Calculated properties

According to r2SCAN, a neutral O vacancy (V_{O}) in LaMnO3 (Pnma, orthorhombic) has a change of the net moment by a vacancy of 2 μB. According to r2SCAN, Y4Ge2N (I4/mmm) has a density of 5.35 g/cm³, an energy above competing phases of 100 meV/atom, a cohesive energy of 5.30 eV/atom and a states at Fermi level of 0.70 per eV per atom. According to r²SCAN+rVV10, Ca2SbH (P4/nmm, tetragonal) has a shear modulus of 35 GPa and a Young's modulus of 84 GPa. At the r2SCAN level, the Ni interstitial (Ni_{i}) in V8C7 (P4332, cubic) shows a binding energy of one added Ni atom of -2.65 eV, a volume that one added Ni atom takes up of 7.4 Å³ and a change of the cell's net moment with one Ni atom added of 0.00 μB. At the r2SCAN level, Li2ZnSnTe4 (I-42m, tetragonal) shows a formation energy of -0.66 eV per atom. According to r²SCAN+rVV10, Pd5Te7 (C2/m, monoclinic) has a magnetic moment of 0.00 μB per atom. At the RPBE level, a Ta2Be3(0001) slab (P-3m1, trigonal) (slab: large) shows an adsorption energy of H by RPBE of -0.826 eV, an adsorption energy of CO by RPBE of -2.29 eV and an adsorption energy of H less that of CO by RPBE of 1.47 eV. According to r²SCAN+rVV10, λ-LaBO3 has a formation energy of -3.39 eV per atom. According to r2SCAN, Sr4PdZn3 (Pmm2, orthorhombic) has a density of 4.47 g/cm³, an energy above competing phases of 0 meV/atom, a cohesive energy of 2.29 eV/atom and a states at Fermi level of 0.70 per eV per atom. At the HSE06 level, SnNb2O6 (C2/c) shows a complexity factor of the electrons in HSE06 of 3.6, an electron mass in HSE06, in the lightest direction of 1.62 mₑ, an electron mass in HSE06, in the heaviest direction of 4.07 mₑ, a least vertical distance from the electrons' band to the next, near its edge, in HSE06 of 0.16 eV, an assured complexity factor of the electrons in HSE06 of 3.6 and an assured density-of-states mass of the electrons in HSE06 of 5.00 mₑ. At the r²SCAN+rVV10 level, CdIn4Sb4Te (P1, triclinic) shows a formation energy of -0.24 eV per atom. According to r2SCAN, TaZn2Ga (P4/mmm, tetragonal) has a volume of 14.8 Å³ per atom. According to HSE06, CaGe(BO3)2 (R-3) has a computed least direct gap of 6.94 eV and a computed band gap with spin-orbit coupling of 6.70 eV. According to r²SCAN+rVV10, Sr3PbF8 (I4/mmm, tetragonal) has an elongation of the equilibrium shape of 1, a flatness of the equilibrium shape of 1, a share of the equilibrium shape on its main form of face of 100 %, a mean surface energy of the equilibrium shape of 0.49 J/m², a formation energy of a 5 nm particle of -3.788 eV per atom and a sphericity of the equilibrium shape of 0.85. According to r²SCAN+rVV10, AlGeTe3 (P-31m, trigonal) has an exfoliation energy of 17.0 meV/Å². According to r2SCAN, BaSrHfZrO6 (F-43m, cubic) has a density of 6.80 g/cm³, an energy above competing phases of 26 meV/atom and a cohesive energy of 6.89 eV/atom. According to r2SCAN, an Y2Zn3(121) slab (Immm, orthorhombic) has a work function of 3.53 eV. According to r²SCAN+rVV10, Ag4SnSe5 (I4/m) has a density of 7.37 g/cm³, an energy above competing phases of 13 meV/atom, a cohesive energy of 3.17 eV/atom and a states at Fermi level of 0.35 per eV per atom. At the r²SCAN+rVV10 level, a neutral Sn vacancy (V_{Sn}) in PtSnS (P213, cubic) (Sn-rich) shows a formation energy of 4.65 eV. According to r²SCAN+rVV10, L12-ordered CoPt3 has a bulk modulus of 255 GPa. At the r2SCAN level, a Ca2Rh3Si5(101) slab (Ibam, orthorhombic) shows an adsorption energy of H by r2SCAN of -0.33 eV, an adsorption energy of S by r2SCAN of -1.768 eV and an adsorption energy of H less that of S by r2SCAN of 1.43 eV. According to r2SCAN, Ti10O13 (C2/m, monoclinic) has a volume of 10.0 Å³ per atom. According to r2SCAN, Ho2AuIn3 (P3m1) has a volume of 24.2 Å³ per atom. At the HSE06 level, Bi2GeS4 (R-3m, rhombohedral) shows a computed least direct gap of 1.22 eV. At the r²SCANh level, VBe8Si7As12P4 (P1, triclinic) shows a volume of 18.4 Å³ per atom. According to r2SCAN, a (110) slab of high-temperature clinoenstatite (MgSiO3) (C2/c, monoclinic) has an ionization energy of 7.28 eV. At the an estimate of Ce³⁺'s light (PBEsol ΔSCF and a learned potential's force constants) level, Ba2HfO4 (I4/mmm, tetragonal) shows an estimated Stokes shift of Ce³⁺ of 0.34 eV and an estimated width of each of Ce³⁺'s two emission bands at 300 K of 239 meV. According to r2SCAN, interstitial C (C_{i}) in Hf2MoC3 (P-3m1, trigonal) has a binding energy of one added C atom of -2.98 eV, a volume that one added C atom takes up of 12.2 Å³ and a change of the cell's net moment with one C atom added of 0.00 μB. At the r2SCAN level, a K2MoO4(11-1) slab (C2/m, monoclinic) shows a surface energy of 0.28 J/m². At the r²SCAN+rVV10 level, ZrBi (Fm-3m) shows a density of 9.42 g/cm³, an energy above competing phases of 207 meV/atom, a cohesive energy of 4.57 eV/atom and a states at Fermi level of 0.74 per eV per atom. At the r²SCAN+rVV10 level, Ta8W (I4/mmm, tetragonal) shows a volume of 17.6 Å³ per atom. According to B3LYP, Pb7CuZr8O24 (P1, triclinic) (remark: the magnetic order is undecided) has a largest atomic moment of 0.66 μB, a magnetisation of 0.02 T and a lead of parallel spins over the best other order of -1 meV per magnetic atom.